DFT results

Q: What does PBEsol give for Hf1 N5 Ti1 Zr3 (Cm) (-1.2% strain applied along the [001] axis)?
A: The DOS near E_F (about ±0.2 eV) is 0.358 states/eV per atom, the elastic strain energy is 1.711 meV atom⁻¹ and the uniaxial stress (tension positive) is -3.960 GPa.

Task: estimate the PBEsol result for Re1 S2 Se2 Ta1 (P6̄m2).
Answer: DOS near E_F (about ±0.2 eV) 0.748 states/eV per atom

Q: What does PBE+D3(BJ) give for Ba1 Te6 Zr1 (Amm2) (under biaxial strain of -3% in the (001) plane)?
A: The DOS near E_F (about ±0.2 eV) is 0.313 states/eV per atom, the elastic strain energy is 27.27 meV atom⁻¹ and the average in-plane stress (σ_xx + σ_yy)/2 (tensile > 0) is -5.165 GPa.

Task: estimate the r2SCAN result for Na1 O2 W1 (R3̄m).
Answer: DOS near E_F (about ±0.2 eV) 0.214 states/eV per atom and Fermi-surface average of v_F 7.433 10⁵ m/s

Q: What does optB88-vdW give for Hf1 Mo1 N2 (P3̄m1) (+2.25% strain applied along the [11̄00] axis)?
A: The DOS near E_F (about ±0.2 eV) is 0.357 states/eV per atom.

Q: What does LDA give for In1 Mg5 (P6̄2m) (+0.75% strain applied along the [0001] axis) (remark: doubtful)?
A: The DOS near E_F (about ±0.2 eV) is 0.425 states/eV per atom.

Q: What does LAK give for TaNb2WC4 (R3m)?
A: The DOS near E_F (about ±0.2 eV) is 0.334 states/eV per atom.

Task: estimate the PBE result for O6 Pb2 Ru1 Sn1 (P4/mmm).
Answer: DOS near E_F (about ±0.2 eV) 0.344 states/eV per atom

Q: What does PBEsol give for a sheet of Hf1 Se2 Ta1 Te2 (uniaxially strained by +4% along a shortest lattice vector, transverse dimensions unchanged)?
A: The DOS near E_F (about ±0.2 eV) is 0.476 states/eV per atom, the elastic strain energy is 12.50 meV atom⁻¹ and the σ_2D (uniaxial, tensile positive) is 2.483 N/m.

Q: What does PBEsol give for Ba1 O2 S1 Sn1 (P4/mmm) (at a pressure of 3 GPa) (remark: doubtful)?
A: The DOS near E_F (about ±0.2 eV) is 0.085 states/eV per atom.

Task: estimate the LDA+SOC result for MnSb (P63/mmc).
Answer: DOS near E_F (about ±0.2 eV) 1.010 states/eV per atom and largest on-site spin moment 2.652 Bohr magnetons
In the lab, it shows an ordered moment of 3.3 μB (powder, for Mn, 293 K, form factor extrapolated to H = 0, neutron diffraction).

Q: What does PBEsol give for L12 FePd₃?
A: The DOS near E_F (about ±0.2 eV) is 0.945 states/eV per atom, the Fermi-surface average of v_F is 2.936 10⁵ m/s, the spin polarisation in the vicinity of the Fermi level is -47.71 %, the polycrystalline shear modulus in the Voigt-Reuss-Hill approximation is 78.07 GPa, the Hill-averaged Young's modulus is 207.2 GPa and the elastic stiffness c11 is 263.4 GPa.
Experiment gives it a C11 of 206 GPa (L12 ordered (Cu3Au type), 80 K).

Task: estimate the LDA result for Co1 Cu3 Ni2 (Cm).
Answer: DOS near E_F (about ±0.2 eV) 1.390 states/eV per atom, spin polarisation in the vicinity of the Fermi level -71.98 % and largest on-site spin moment 1.473 Bohr magnetons

Task: estimate the LDA result for Nb1 Ru1 (P6̄m2).
Answer: DOS near E_F (about ±0.2 eV) 1.084 states/eV per atom and Fermi-surface average of v_F 4.304 10⁵ m/s

Q: What does WC give for WSi₂ (tungsten disilicide) (Immm) (fixed TiSi₂ cell)?
A: The DOS near E_F (about ±0.2 eV) is 0.310 states/eV per atom and the Fermi-surface average of v_F is 5.891 10⁵ m/s.

Q: What does SCAN give for Ge2 Mg1 Sb4 Sn1 (Cm) (+3% strain applied along the [010] axis)?
A: The DOS near E_F (about ±0.2 eV) is 0.383 states/eV per atom.

Task: estimate the PBEsol result for rock-salt zirconium nitride.
Answer: DOS near E_F (about ±0.2 eV) 0.328 states/eV per atom and Fermi-surface average of v_F 10.39 10⁵ m/s

Task: estimate the r2SCAN result for Pd (palladium) (under biaxial strain of -3% in the (001) plane).
Answer: DOS near E_F (about ±0.2 eV) 1.931 states/eV per atom, Fermi-surface average of v_F 3.089 10⁵ m/s, elastic strain energy 11.88 meV atom⁻¹ and average in-plane stress (σ_xx + σ_yy)/2 (tensile > 0) -4.562 GPa

Task: estimate the rev-vdW-DF2 result for α′-FeCo.
Answer: DOS near E_F (about ±0.2 eV) 0.855 states/eV per atom, Fermi-surface average of v_F 3.148 10⁵ m/s, spin polarisation in the vicinity of the Fermi level -69.12 % and largest on-site spin moment 2.684 Bohr magnetons
As measured, FeCo (Pm-3m) has an ordered moment of 2.9 μB (for Fe).

Task: estimate the PBE result for Al1 As1 Ga1 N1 (Pmm2).
Answer: DOS near E_F (about ±0.2 eV) 0.163 states/eV per atom and Fermi-surface average of v_F 4.737 10⁵ m/s

Task: estimate the PBEsol result for alpha-chromium.
Answer: DOS near E_F (about ±0.2 eV) 0.687 states/eV per atom, Fermi-surface average of v_F 5.359 10⁵ m/s, polycrystalline shear modulus in the Voigt-Reuss-Hill approximation 134.7 GPa, Hill-averaged Young's modulus 348.6 GPa, elastic stiffness c11 534.8 GPa and elastic stiffness c12 156.9 GPa
Experimentally, it has a shear modulus of 115.3 GPa (bcc), a Young's modulus of 279 GPa (300 K, bulk), a C11 of 350 GPa (single crystal, 293 K) and a C12 of 67.8 GPa (single crystal, 293 K).

Task: estimate the SCAN result for Ru3Pt (Imm2) (+2.25% biaxial strain in the (001) plane, other dimensions held).
Answer: DOS near E_F (about ±0.2 eV) 1.121 states/eV per atom and Fermi-surface average of v_F 3.824 10⁵ m/s

Q: What does PBEsol give for Au5 Sr1 (P6/mmm) (remark: doubtful)?
A: The DOS near E_F (about ±0.2 eV) is 0.398 states/eV per atom.

Task: estimate the revPBE result for VMoN2 (P63/mmc).
Answer: DOS near E_F (about ±0.2 eV) 0.426 states/eV per atom